DFT results

1. tetragonal MnN (manganese mononitride) (space group No. 139): HSE average DOS within approximately ±0.4 eV of the Fermi level 0.207 states/eV per atom, max. atomic spin moment ms 3.568 μB; vs lab value: MnN (theta-MnN, tetragonally distorted NaCl type, I4/mmm): ordered moment = 3.3 μB (for Mn, 300 K, neutron powder diffraction)
2. tetragonal Rh3Ni3Ag2Al8 (space group No. 123): r²SCAN formation energy -0.6 eV atom⁻¹
3. tetragonal RhNi3Cu4 (space group No. 139): GGA-PBEsol formation energy 0.1 eV atom⁻¹
4. trigonal MoRuIrO6 (space group No. 156), -3.6% equibiaxial strain in (0001): GGA-PBEsol net spin moment 0.2 μ_B/atom